Computed values

Task: estimate the HSE result for tetragonal Cu₂GeSiAs₄ [I4̄2m, No. 121].
Answer: volume 20.7 Å3/atom

Q: What does GGA-PBEsol give for tetragonal CuAgHgSnSe₄ [I4̄, No. 82]?
A: The volume is 25.7 Å3/atom.

Experimentally, TiSi2 (Fddd) has a volume of 14.14 Å³/atom (diffraction).
Task: estimate the HSE result for monoclinic TiSi₂ [P2₁/m, No. 11].
Answer: volume 14.0 Å3/atom

Task: estimate the r²SCAN result for rhombohedral LaPd₂Ga [R3̄m, No. 166].
Answer: volume 20.7 Å3/atom

Q: What does MS-B86bl give for Ba2AgSi [R3m]?
A: The volume is 41.9 Å3/atom.

Q: What does PET-OMAD-S+D3(BJ) (machine-learned potential) give for hexagonal KHgSb [P6₃/mmc, No. 194]?
A: The volume is 30.8 Å3/atom.

Task: estimate the TM result for hexagonal Ru₂N [P6₃/mmc, No. 194].
Answer: volume 11.0 Å3/atom

Q: What does N12 give for tetragonal Co₃Ge [I4/mmm, No. 139]?
A: The volume is 10.8 Å3/atom.

Task: estimate the GGA-PBEsol result for rhombohedral CaPbSe₂ [R3̄m, No. 166].
Answer: volume 27.0 Å3/atom

Task: estimate the r²SCAN result for AlS [Pnnm].
Answer: volume 23.2 Å3/atom

Q: What does r²SCAN give for Sr2HfZrP4 [P2/m]?
A: The volume is 22.9 Å3/atom.

Task: estimate the SG4 result for orthorhombic V₂CuRuNi₂Ga₂ [C222, No. 21].
Answer: volume 12.4 Å3/atom

Task: estimate the GGA-PBEsol result for tetragonal Sn₂GeSi [P4̄m2, No. 115] (-1.5% equibiaxial strain in (001)).
Answer: volume 27.2 Å3/atom

Q: What does HSE give for monoclinic Ag₂ZnGeSe₂S₂ [C2, No. 5]?
A: The volume is 23.4 Å3/atom.

Task: estimate the PET-OMat-S (machine-learned potential) result for TaNi [P4/nmm].
Answer: volume 14.5 Å3/atom

Experimentally, unstrained NaYO2 (C2/c) has a volume of 13.62 Å³/atom (diffraction).
Q: What does PET-OMat-S (machine-learned potential) give for hexagonal NaYO₂ [P6₃/mmc, No. 194] (+1% uniaxial strain parallel to [112̄0])?
A: The volume is 14.4 Å3/atom.

Task: estimate the optB88-vdW result for rhombohedral Sr₂IrCu [R3m, No. 160].
Answer: volume 30.1 Å3/atom

Q: What does PET-OMAD-S+D3(BJ) (machine-learned potential) give for trigonal HfPtS₃Se [P3m1, No. 156]?
A: The volume is 19.0 Å3/atom.

Q: What does PET-MAD-S 1.6 (machine-learned potential) give for monoclinic CdHgTeSe [Cm, No. 8]?
A: The volume is 32.2 Å3/atom.

Task: estimate the r²SCAN result for Zr2Ti2Pd3PtSi4 [Fmm2].
Answer: volume 17.7 Å3/atom

Q: What does HSE give for NbRu5Al4 [P4/mmm]?
A: The volume is 13.7 Å3/atom.

Q: What does r²SCAN+SOC give for Rb2LaBiS4 [P2/m]?
A: The volume is 29.9 Å3/atom.

Q: What does r²SCAN+D4 give for trigonal Al₃NPAs [P3m1, No. 156] (-1% uniaxial strain parallel to [11̄00])?
A: The volume is 17.4 Å3/atom.

Task: estimate the PET-OMAD-S (machine-learned potential) result for orthorhombic ScGaAl₂N₄ [Pmm2, No. 25] (-1% equibiaxial strain in (001)).
Answer: volume 11.5 Å3/atom

Task: estimate the N12 result for orthorhombic MgRuAl [Pmmm, No. 47].
Answer: volume 17.8 Å3/atom

Task: estimate the GGA-PBEsol result for tetragonal NaKPdH₂ [I4mm, No. 107].
Answer: volume 17.6 Å3/atom

As measured, LaGaO3 (Pnma) has a volume of 11.78 Å³/atom (diffraction).
Task: estimate the SevenNet-0 (machine-learned potential) result for hexagonal LaGaO₃ [P6₃/mmc, No. 194].
Answer: volume 14.4 Å3/atom

Task: estimate the HSE result for tetragonal GeSi₃ [I4̄2d, No. 122] (-3% uniaxial strain parallel to [100]).
Answer: volume 20.4 Å3/atom

Task: estimate the PET-OMat-S (machine-learned potential) result for orthorhombic Al₅N₄As [Imm2, No. 44].
Answer: volume 12.4 Å3/atom

Task: estimate the HSE result for cubic RbNa₂As [Fm3̄m, No. 225].
Answer: volume 26.6 Å3/atom

Task: estimate the GGA-PBEsol result for CdHg3Zn4S8 [P3m1].
Answer: volume 22.1 Å3/atom

Q: What does PET-OMat-S (machine-learned potential) give for triclinic Zn₃CdSSe₂Te [P1, No. 1]?
A: The volume is 25.6 Å3/atom.